DFT results

As measured, AgBiP2S6 (P-1) has a band gap of 1.7 eV (powder, 295 K, diffuse reflectance). Within r2SCAN+rVV10 with independent particles and HSE06's gap, where absorption reaches 1 per μm, AgBiP₂S₆ (P1̄) (geometry: r2SCAN-rVV10) (remark: by direct transitions alone, 0.64 eV above the indirect gap) is found to have a computed optical band gap of 2.55 eV.
In experiments on Nb2CAs (P63/mmc), the Debye temperature is 520 K (211 MAX phase, calorimetric). Nb2CAs MAX phase (P63/mmc) was studied in PBE0, where its Debye temperature equals 594 K.
rutile-type MnF₂ was studied in DFT-r2SCAN (remark: the highest of several in any direction; with HSE06's ε∞), where its longitudinal-optical (LO) phonon frequency at the Brillouin zone center equals 506 1/cm.
In the lab, Ba4Cu3Ge20 (Pm-3n) shows a Debye temperature of 258 K (clathrate, single crystal, single-crystal X-ray diffraction). type-I clathrate Ba₄Cu₃Ge₂₀ was studied in DFT (LDA), where its longitudinal sound velocity equals 4.20 km/s, its transverse sound speed cT equals 2.20 km/s and its Debye temperature equals 262 K.
Within HSEsol, Ba3ThSe7 (Imm2) is found to have a computed direct gap Eg^dir of 1.76 eV.
spinel CdIn₂O₄ (Fd3̄m) was studied in B3LYP, where its formation enthalpy equals -1.57 eV/atom.
Experiment gives KTaO3 (Pm-3m) a = 3.989 Å (cubic perovskite). Within RPBE, KTaO3 (Pm-3m) is found to have a unit-cell edge length a of 4.055 angstrom.
In experiments on Ti (P63/mmc), the shear modulus is 43 GPa (approximate), the Young's modulus is 116 GPa (hcp, 293 K), the Poisson's ratio is 0.34 (hcp), the C11 is 162.4 GPa (single crystal), the C12 is 92 GPa (hcp alpha, single crystal, ultrasonic) and the C13 is 69 GPa (hcp alpha, single crystal, ultrasonic). Within B3LYP, alpha-Ti (P6₃/mmc) is found to have a shear modulus (isotropic average) of 70.5 GPa, a Young's modulus of a randomly oriented polycrystal of 177 GPa, an aggregate Poisson's ratio of 0.257, a c11 of 217 GPa, a c12 of 70.0 GPa and a c13 of 77.5 GPa.
As measured, Zr5Pb3 (P63/mcm) has a = 8.529, c = 5.852 Å (diffraction). Within DFT-PBE, the Zr-Pb compound Zr₅Pb₃ (P6₃/mcm) is found to have a unit-cell edge length a of 8.657 angstrom and a c lattice constant of 5.878 angstrom.
Within BLYP, KAsSe₂ (Cc) is found to have a computed band-gap energy of 1.52 eV.
Measurements on Fe2CoGa (L2_1, Fm-3m) find a saturation moment per atom of 1.27 μB. the Fe-Co-Ga compound Fe₂CoGa (F4̄3m) was studied in r2SCAN+rVV10, where its magnetic moment equals 1.59 μ_B/atom.
Within PBE0, the Zr-Sn compound Zr₅Sn₃ (P6₃/mcm) is found to have a mean atomic volume of 22.5 Å³/atom.